Simulation summary

PBEsol+D3(BJ) gives CdZnTe2 in P-4m2, no. 115 (+1.6% uniaxial strain along [001]) a hole mass (harmonic mean over directions) of 0.181 m_e, an energy relative to the unstrained cell of 0.831 meV/atom and a uniaxial stress, positive in tension of 0.506 GPa. vdW-DF-cx gives InGa3N3Sb in P3m1 (+2% biaxial strain in the (0001) plane) a density of states within about 0.2 eV of the Fermi level of 0.162 states/eV per atom. PBEsol predicts that 2H-LiNbS2 in P63/mmc, no. 194 (-1.2% uniaxial strain along [11-20]) has a lattice constant a of 3.326 Å, a lattice constant c of 12.89 Å, a density of 4.442 g/cm³, a mean distance to the nearest neighbour of 2.484 Å, a shortest distance from S to its first shell of neighbours of 2.470 Å and a longest distance from S to its first shell of neighbours of 2.536 Å. As measured, unstrained LiNbS2 (P63/mmc) has a = 3.331, c = 12.9 Å (diffraction). PBEsol gives Ga2CS in P3m1, no. 156 (+3.6% biaxial strain in the (10-10) plane, other dimensions held) (remark: without LO-TO splitting) a top optical phonon of 604 cm⁻¹. optB88-vdW gives Sn2Pt2S7Se in Cm, no. 8 a mean electron mass of 0.52 electron masses. PBEsol predicts that alpha-plumbous fluoride (+3.6% biaxial strain in the (001) plane) (remark: without LO-TO splitting) has a top optical phonon of 341 cm⁻¹. When unstrained PbF2 (Fm-3m) is measured, the highest zone-centre phonon is 257 cm⁻¹ (300 K, Raman scattering). PBEsol gives KBe2BO3F2 in R32, no. 155 (started as C2) (remark: without LO-TO splitting) a top optical phonon of 1298 cm⁻¹. LAK predicts that YNb in Pm-3m, no. 221 has an energy of formation of 0.66 eV per atom. CHGNet 0.3.0 (machine-learned potential) predicts that Si3Ge5 in P-43m, no. 215 (-1% biaxial strain in the (001) plane) has a lowest optical phonon at the zone centre (negative if imaginary) of 22.09 cm⁻¹. PBE+U predicts that V3CoP4O16 in Pm has a net moment of 0.08 μB per atom. PBEsol gives boron nitride in F-43m, no. 216 (at 4.5 GPa) a computed band gap of 4.31 eV. Experimentally, BN (cubic, F-43m) at ambient pressure has a band gap of 6.4 eV. r2SCAN predicts that InGa3Sb4 in I-42m (I-42m order) has an energy relative to the P-4m2 order of -1.548 meV/atom. r2SCAN gives CsLuTi2O6 in Amm2, no. 38 a volume of 12.8 Å³ per atom. PBEsol gives NaHgAs3O6 in R3, no. 146 a lowest optical phonon at the zone centre (negative if imaginary) of 53.93 cm⁻¹, a mean electronic relative permittivity of 4.284 and a long-wavelength refractive index (mean over directions) of 2.070. PBEsol predicts that Li2Ni3Ga in R-3m, no. 166 (remark: without LO-TO splitting) has a top optical phonon of 367 cm⁻¹. PBEsol predicts that Ga2Al2GeO8 in C2/m (-1% uniaxial strain along [001]) has a computed smallest direct gap of 3.110 eV.